compound  symmetry  system  theory  remark  calculated electronic band gap [eV]  measured
WMo  Cmmm  +2% biaxial strain in the (001) plane  DFT (LDA)  -  0.00  -
BaSrTa2O6  P4/mmm  +1.6% uniaxial strain along [100]  rSCAN  -  0.00  -
cubic PrO2  -  at 4 GPa  HSEsol  -  0.00  PrO2 (Fm-3m) at ambient pressure: optical gap 2.0 eV (from O 2p to Pr 4f states, at an unstated temperature, by diffuse reflectance)
B2 cobalt monoaluminide  -  at 3 GPa  PW91  -  0.00  CoAl (Pm-3m) at ambient pressure: band gap 0 eV (metallic, no gap)
delta-TiH2  Fm-3m  -  RPBE  -  0.00  band gap 0 eV (metallic, no gap)
RhNiAl2  P4/mmm  -3.6% biaxial strain in the (001) plane, other dimensions held  RPBE  -  0.00  -
Sc3InN4  Cmmm  -  hybrid DFT (HSE06)  -  1.86  -
In2PAs  R3m  -  HSE03  -  0.66  -
As2STe2  -  free-standing 2D crystal  HSE03  -  0.99  -
WMoTe4  P-6m2  +0.5% biaxial strain in the (0001) plane  HSE06@PBE  -  1.09  -
InAlSb2  R3m  +1.5% biaxial strain in the (0001) plane, other dimensions held  DFT-PBEsol  -  0.26  -
Sr2PbTi3O9  P4/mmm  at 4 GPa  hybrid DFT (HSE06)  -  3.16  -
beta-trisilicon tetranitride  -  +0.8% biaxial strain in the (0001) plane  DFT-PBEsol  -  4.31  unstrained Si3N4 (amorphous): band gap 5.0 eV (approximate value)
SrFe2TiO6  R32  -  LAK  not the ground state; doubtful: the gap is so narrow that the bands may be crossed or inverted  0.10  -
Ti3Co3Ge2Si  P-6  +3% shear strain between [11-20] and [1-100]  DFT-PBE  -  0.00  -
SbB3N4  Pmm2  -  vdW-DF-cx  -  0.00  -